Computed values

When tetragonal O8SiTiZr2 (I-4) is calculated with rigid-ion Morse (force field), the bulk modulus B is 247 GPa. When B3 MgO is calculated with MACE-MPA-0 (machine-learned potential), the bulk modulus B is 114 GPa. When MgO (phase not stated) is measured, the bulk modulus is 163.9 GPa (single crystal, 173 K, from single-crystal elastic constants). When rhombohedral SbTe3Tl3 (R3m) is calculated with MACE-MPA-0 (machine-learned potential) (remark: doubtful: it relaxed to a cell whose proportions differ from the given one's by over 8%), the bulk modulus B is 13 GPa. When trigonal CTaZr (P3m1) is calculated with MACE-MPA-0 (machine-learned potential), the bulk modulus B is 158 GPa. When wurtzite CdTe (P63mc) (started as wurtzite) is calculated with r²SCAN, the bulk modulus B is 40 GPa. Measurements on CdTe (zincblende, F-43m) find a bulk modulus of 42 GPa (powder, high-pressure XRD). We ran MACE-MPA-0 (machine-learned potential) on rhombohedral BiClCu2 (R3m) and found that its bulk modulus B is 47 GPa. When trigonal AlHfN3Ti3 (P-3m1) is calculated with PET-OMat-S (machine-learned potential), the bulk modulus B is 188 GPa. We ran LDA on CuAu-ordered In0.5Ga0.5Sb (P-4m2) and found that its bulk modulus B is 51 GPa. When hexagonal HgNaP (P6_3mc) is calculated with PET-MAD-S 1.6 (machine-learned potential), the bulk modulus B is 30 GPa. We ran PBE+D3(BJ) on In3GaSe2S2 (P3m1) and found that its bulk modulus B is 29 GPa. When face-centered cubic Ir is calculated with GFN1-xTB (tight binding), the bulk modulus B is 213 GPa. As measured, Ir (Fm-3m) has a bulk modulus of 370 GPa (fcc). We ran GGA-PBEsol on wurtzite HgS (B4-type starting model) and found that its bulk modulus B is 60 GPa. Experimentally, HgS (α (cinnabar), P3121) has a bulk modulus of 19.4 GPa (298 K). When monoclinic Hf3N6Ti2Zr (Pm) is calculated with PET-OMAD-S (machine-learned potential), the bulk modulus B is 245 GPa. We ran PET-OMAD-S (machine-learned potential) on tetragonal ordered In0.5Ga0.5Se (P4/mmm) and found that its bulk modulus B is 60 GPa. When trigonal CuO2Zn (P3m1) is calculated with GGA-PBEsol, the bulk modulus B is 147 GPa. When LiMgP (P4/nmm) is calculated with GGA-PBEsol, the bulk modulus B is 60 GPa. We ran MACE-MPA-0 (machine-learned potential) on CuGaSeTe (P4/mmm) and found that its bulk modulus B is 56 GPa. We ran r²SCAN on orthorhombic AgSeTl (Pnma) and found that its bulk modulus B is 45 GPa. When tetragonal CdCuNiTi (P4mm) is calculated with MACE-MPA-0 (machine-learned potential), the bulk modulus B is 103 GPa. We ran GFN1-xTB (tight binding) on monoclinic ordered GaP0.2As0.8 (Cm) and found that its bulk modulus B is 59 GPa. When monoclinic CoGePtSi (P2_1/m) is calculated with PET-OMat-S (machine-learned potential), the bulk modulus B is 163 GPa. We ran MACE-MPA-0 (machine-learned potential) on trigonal AsBrCrLi (P3m1) and found that its bulk modulus B is 41 GPa. We ran GFN1-xTB (tight binding) on AlB3N3P (Cm) and found that its bulk modulus B is 152 GPa. When monoclinic GeNb3Pt3Si2Sn (Pm) is calculated with PET-OMat-S (machine-learned potential) (remark: doubtful: it relaxed to a cell whose proportions differ from the given one's by over 8%), the bulk modulus B is 140 GPa. We ran GFN1-xTB (tight binding) on tetragonal Al2As3Ga (I-4m2) and found that its bulk modulus B is 63 GPa. When Mn3Al (Fm-3m) is calculated with PET-OMat-S (machine-learned potential) (remark: not the ground state), the bulk modulus B is 129 GPa. We ran GGA-PBEsol on cubic Laves phase NaPt2 (under 2.5 GPa) and found that its bulk modulus B is 152 GPa. We ran EAM (force field) on orthorhombic CoFePd (Pmm2) and found that its bulk modulus B is 170 GPa. When Ti4AgCu3 (Amm2) is calculated with EAM (force field) (remark: doubtful: it relaxed to a cell whose proportions differ from the given one's by over 8%), the bulk modulus B is 96 GPa. We ran GFN1-xTB (tight binding) on lonsdaleite Si and found that its bulk modulus B is 83 GPa. In the lab, Si (diamond, Fd-3m) shows a bulk modulus of 99 GPa. We ran EAM (force field) on cubic MoNiTaW (F-43m) and found that its bulk modulus B is 217 GPa. We ran LDA on TaPt3 (Pm-3m) and found that its bulk modulus B is 306 GPa.